Computed values

Nb$_2$S$_5$ [No. 139] by DFT (PBEsol) => volume 34 Å³/atom
As$_5$Co$_5$Sr$_4$ [No. 63] by DFT (PBE) => net moment 0.1 μB/atom
SnGe2 [I4/mmm] by DFT (PBEsol) => energy of formation 0.2 eV/atom
tin diselenide, free-standing 2D crystal, under an in-plane biaxial strain of +2.4% by DFT (r2SCAN) => electron affinity 5.4 eV
Sn2SiGe3 [Cm], +1.5% uniaxial strain along [010] by DFT (PBEsol) => density of states within about 0.4 eV of the Fermi level 0.122 states/eV per atom, energy relative to the unstrained cell 1.589 meV/atom, uniaxial stress, positive in tension 1.342 GPa
AsB$_2$N [No. 115] by GFN1-xTB (tight binding) => volume 10 Å³/atom
Bi$_4$SnTe$_7$ [No. 164], biaxially strained by -0.75% in the (0001) plane by rev-vdW-DF2 => strain normal to the (0001) plane 0.815 %
Al$_2$LiPd [No. 225], at a pressure of 5 GPa by SCAN => volume 13 Å³/atom; vs measured: Al2LiPd (Fm-3m) at ambient pressure: volume = 13.81 Å³/atom (diffraction)
Ge$_2$N$_4$Si [No. 74], [001]–[100] shear strain: +3.6% by DFT-LDA => theoretical band gap 2.2 eV
MoS$_3$SeTi [No. 156] by DFT (r2SCAN) (remark: doubtful: it includes the strain energy of another functional's geometry) => energy of formation -1.1 eV/atom
ilmenite-type lithium niobate [No. 148] by DFT (PBEsol) => volume 11 Å³/atom; vs measured: volume = 11.26 Å³/atom (diffraction)
Y2AuO4 [I4/mmm] by MACE-MPA-0 (machine-learned potential) => volume 14 Å³/atom
NbS$_8$W$_3$ [No. 25], biaxially strained by +1% in the (010) plane by PBE+D3(BJ) => energy relative to the unstrained cell 2.925 meV/atom, mean in-plane stress, positive in tension 2.727 GPa
NbO$_6$Sr$_2$Ti [No. 123] by DFT (PBEsol) => density of states within about 0.2 eV of the Fermi level 0.191 states/eV per atom
O$_6$ScTi$_2$Y [No. 164], at the lattice parameters of YScAl$_2$O$_6$ by DFT (PBEsol) => net moment 0.1 μB/atom
lead selenite, free-standing 2D crystal, under an in-plane biaxial strain of +3% by PET-OMat-S (machine-learned potential) => energy relative to the unstrained cell 5.477 meV/atom, mean in-plane stress, positive in tension 0.660 N/m